HSE06+D3 run on SnO (#64) finished: lattice parameter a = 4.497 Å, lattice parameter b = 5.263 Å, unit-cell edge length c = 12.12 Å, D_calc = 6.239 g/cc, avg. NN distance r_NN = 2.132 Å, minimum first-shell distance around Sn = 2.132 Å [experimental value: SnO (tetragonal, P4/nmm): density = 6.45 g/cm³ (298 K)]
HSE06+D3 run on Sb4SSe3Te2 (R3m), -2% biaxial strain in the (0001) plane finished: computed band gap = 0.71 eV
BEEF-vdW run on β-MnO2 (#136) finished: DOS within ~0.2 eV of E_F = 0.146 states/eV per atom, largest on-site spin moment = 2.541 Bohr magnetons [experimental value: ordered moment = 2.34 μB (rutile, for Mn, neutron scattering)]
r2SCAN run on CdZnRu4Y6 (#123), -0.75% strain applied along the [001] axis finished: average volume per atom = 21.1 Å^3/atom
HSE06 run on BiLi3O4 (#13) finished: D_calc = 5.995 g/cc, avg. NN distance r_NN = 2.065 Å, lattice parameter a = 5.172 Å, lattice parameter b = 6.278 Å, unit-cell edge length c = 5.256 Å, angle β between the conventional lattice vectors a and c = 107.5 deg
PBEsol run on Hg3Ir4Si (#139) finished: heat of formation = 0.32 eV atom⁻¹
SevenNet-l3i5 (machine-learned potential) run on Al2Co4TiTa (#123) (remark: without LO-TO splitting) finished: top zone-centre optical mode = 278 1/cm
SevenNet-l3i5 (machine-learned potential) run on RbKAgSb (P-6m2) finished: VRH shear modulus G = 7.40 GPa, E_Hill = 19.63 GPa, second-order elastic constant C11 = 26.77 GPa, second-order elastic constant C12 = 15.92 GPa, second-order elastic constant C13 = 14.62 GPa, second-order elastic constant C33 = 25.69 GPa
optB88-vdW run on GaAs (#194) finished: DOS within ~0.2 eV of E_F = 0.441 states/eV per atom, Fermi-surface average of v_F = 8.280 10⁵ m/s
PET-MAD-S 1.6 (machine-learned potential) run on RbCs3Cl4 (#229) finished: average volume per atom = 34.5 Å^3/atom
SevenNet-l3i5 (machine-learned potential) run on RhNaBr6 (#148) finished: second-order elastic constant C44 = 3.56 GPa, Poisson's ratio (Voigt–Reuss–Hill average) = 0.378, longitudinal acoustic velocity (polycrystalline average) = 2.005 km s⁻¹, transverse sound velocity v_t of the polycrystalline aggregate = 0.887 km s⁻¹, elastic Debye temperature θ_D = 95.25 K
PBEsol run on Nb7C2N5 (#71), biaxial ε_∥ = +1%, (010) plane finished: average volume per atom = 10.8 Å^3/atom
r2SCAN run on Tl6Zr (#225), lattice parameters set to ZrIn6 values (remark: doubtful) finished: DOS within ~0.2 eV of E_F = 0.422 states/eV per atom
LDA run on In6Ga2N (Fm-3m), on the lattice of Sc6Ga2N (remark: doubtful) finished: DOS within ~0.2 eV of E_F = 0.289 states/eV per atom
LDA run on MoRb2Br5I (#107) finished: DOS within ~0.2 eV of E_F = 0.612 states/eV per atom, spin polarisation near the Fermi level = 100 %, largest on-site spin moment = 1.610 Bohr magnetons
rev-vdW-DF2 run on Ba5Ga5Sn (P-6m2), +3.6% biaxial strain in the (0001) plane, other dimensions held finished: DOS within ~0.4 eV of E_F = 0.446 states/eV per atom